Calculated properties

[PET-OMAD-S (machine-learned potential)] IrPd₂Au₃ [C2/m] (remark: without LO-TO splitting): top optical phonon = 194 cm⁻¹
[r²SCAN] B1 HfN (remark: without LO-TO splitting): top optical phonon = 496 cm⁻¹
[MACE-MPA-0 (machine-learned potential)] GeZnO2 [Pmn21] (remark: without LO-TO splitting): top optical phonon = 567 cm⁻¹
[MACE-MPA-0 (machine-learned potential)] Zr2PtNiSn2 [R3m] (remark: without LO-TO splitting): top optical phonon = 211 cm⁻¹
[PET-OMat-S (machine-learned potential)] Ga₂AlP₂Sb [P3m1] (remark: without LO-TO splitting): top optical phonon = 387 cm⁻¹
[PBEsol] WMo [Cmmm], [001] axis strained uniaxially by +1.5% (remark: without LO-TO splitting): top optical phonon = 243 cm⁻¹
[SevenNet-l3i5 (machine-learned potential)] Mg₄CuGaO₆ [P2/m] (remark: without LO-TO splitting): top optical phonon = 583 cm⁻¹
[GFN1-xTB (tight binding)] Si₃Sn [P4̄m2], ε_biax = +1.6% in the (001) plane, all other strains zero (remark: without LO-TO splitting): top optical phonon = 425 cm⁻¹
[MACE-MPA-0 (machine-learned potential)] Cu₃Co [Imm2] (remark: without LO-TO splitting): top optical phonon = 243 cm⁻¹
[MACE-MPA-0 (machine-learned potential)] Fe₄P [Pm3̄m] (remark: without LO-TO splitting): top optical phonon = 640 cm⁻¹
[PBE+D3(BJ)] InGa₃S₄ [P3m1] (remark: without LO-TO splitting): top optical phonon = 356 cm⁻¹
[rigid-ion Morse (force field)] SnGe₂O₆ [C222] (remark: without LO-TO splitting): top optical phonon = 1036 cm⁻¹
[r²SCAN] Al4P3N [P-43m] (remark: without LO-TO splitting): top optical phonon = 525 cm⁻¹
[non-SCC DFTB (tight binding)] high quartz (SiO₂), under biaxial strain of +0.8% in the (0001) plane (remark: without LO-TO splitting): top optical phonon = 1204 cm⁻¹ [measured: unstrained SiO2 (rutile (stishovite), P42/mnm): highest zone-centre phonon 967 cm⁻¹ (Raman scattering)]
[PBEsol] Ti₃In [P6₃/mmc], fixed Ti₃Al cell (remark: doubtful: differences from other cells or methods may come from unequal k-meshes, smearings or other settings; without LO-TO splitting): top optical phonon = 292 cm⁻¹
[rev-vdW-DF2] Al₂CTe [R3m], shear strain of +4.5% between the [11̄00] and [0001] directions (remark: without LO-TO splitting): top optical phonon = 676 cm⁻¹